Computed values

r2SCAN+rVV10 predicts that titanium carbide [P63/mmc, hexagonal] has a calculated band gap of 0.00 eV.
PBEsol gives Fe2CoCu [P2/m] (on the lattice of Fe2CoPd) a calculated band gap of 0.00 eV.
HSE06 predicts that InGaPAs [R3m] (+2.4% biaxial strain in the (0001) plane) has a calculated band gap of 0.76 eV.
PBEsol0 predicts that InGa4Sb5 [I-4, tetragonal] has a calculated band gap of 1.27 eV.
HSE06@PBE predicts that NaCl-type silver iodide (+0.8% (001) biaxial strain) has a calculated band gap of 1.44 eV. In the lab, unstrained AgI (wurtzite, P63mc) shows a band gap of 2.8 eV (300 K).
PBE gives InGaP2 [R3m, rhombohedral] (-2% (0001) biaxial strain) a calculated band gap of 0.66 eV. Experiment gives unstrained Ga0.5In0.5P (alloy, F-43m) a band gap of 1.98 eV.
HSE06+D3(BJ) gives defect chalcopyrite zinc indium selenide (+1% (001) biaxial strain) a calculated band gap of 1.94 eV. As measured, unstrained ZnIn2Se4 (defect chalcopyrite, I-4) has a band gap of 1.82 eV (photoelectric).
LDA predicts that SiSn [Cm] (+1.5% biaxial strain in the (001) plane, other dimensions held) has a calculated band gap of 0.00 eV.
revPBE+D3(BJ) predicts that Cd2SSe [Cm, monoclinic] (Cm-type order, 56% pairs of dissimilar atoms) has a calculated band gap of 1.10 eV.
B3LYP predicts that nickel orthotellurate [R3, rhombohedral] has a calculated band gap of 2.76 eV. Experimentally, Ni3TeO6 (R3) has a band gap of 2.6 eV (single crystal, optical transmittance).
GW (G0W0 from PBE) gives Ga4TeSeS2 [P3m1, trigonal] a calculated band gap of 1.26 eV.
HSE06@PBE gives an atomically thin sheet of HfZrS2Se2 (in-plane strain: +2%, biaxial) a calculated band gap of 1.84 eV.
HSE06@PBE gives MgCdTe2 [R3m, rhombohedral] (cell parameters taken from MgZnTe2) a calculated band gap of 2.46 eV.
r²SCAN gives MnTi2PbO6 [R3, rhombohedral] a calculated band gap of 1.87 eV.
TPSS predicts that alpha-Ga4GeO8 (under 12 GPa pressure) has a calculated band gap of 2.83 eV.
HSE06+D3(BJ) predicts that wurtzite boron nitride (+1.5% biaxial strain in (10-10), no Poisson relaxation) has a calculated band gap of 6.51 eV. In the lab, unstrained BN (phase not stated) shows a band gap of 6.4 eV (300 K, indirect).